Computed values

Ga4Se3S in P3m1, +2% uniaxial strain along [1-100]; PET-OMat-S+D3(BJ) (machine-learned potential); V/N: 23.9 Å3/atom
D03 Fe3Ga; DFT (PBEsol); enthalpy of formation: -0.13 eV atom⁻¹
hexagonal Cl3 Cs1 Sc1 in P6_3/mmc; DFT (PBE); V/N: 30.4 Å3/atom; vs experiment: volume = 28.28 Å³/atom (diffraction)
trigonal Cr1 N2 Ti1 in P3m1, +1.5% uniaxial strain along [0001], other dimensions held; DFT (PBE); net magnetic moment μ: 0.57 Bohr magnetons per atom
monoclinic Al1 B7 N8 in Cm, +3% biaxial strain in the (001) plane; DFT (PBE); maximum distance from Al to its first-shell neighbors: 1.839 Å; strain perpendicular to the (001) plane: -0.840 %
rhombohedral Au1 Ge2 In2 Pt1 in R-3m, +0.8% uniaxial strain along [11-20]; SevenNet-l3i5 (machine-learned potential); V/N: 22.2 Å3/atom
orthorhombic Ge1 O4 Sn1 in Pmn2_1, +1.5% uniaxial strain along [100]; DFT (PBE); electron band mass: 0.17 m0
hexagonal TiB2, -2% biaxial strain in the (11-20) plane; DFT (r2SCAN); V/N: 8.2 Å3/atom; vs experiment: unstrained TiB2 (P6/mmm): volume = 8.59 Å³/atom (diffraction)
half-Heusler MnNiSb in F-43m; SevenNet-l3i5 (machine-learned potential) (remark: without LO-TO splitting); maximum zone-center phonon frequency (no LO-TO splitting): 206 cm^-1
Ge5Si3 in P3m1, at 6 GPa; DFT (PBEsol); lowest q = 0 optical phonon frequency ν_opt (minus sign if imaginary): 44.17 cm^-1
orthorhombic B2 N1 P1 in Cmm2; r2SCAN+D3(BJ); cell length a: 2.822 Å; lattice constant b: 7.262 Å; lattice constant c: 5.021 Å; density: 2.150 g/cc; average nearest-neighbour interatomic distance: 1.557 Å
cubic Ge4 Si3 Sn1 in P-43m, +1% biaxial strain in the (001) plane; DFT (PBE); E(ε) − E(0): 1.803 meV atom⁻¹; direction-averaged in-plane stress σ_ip (positive for tension): 1.191 GPa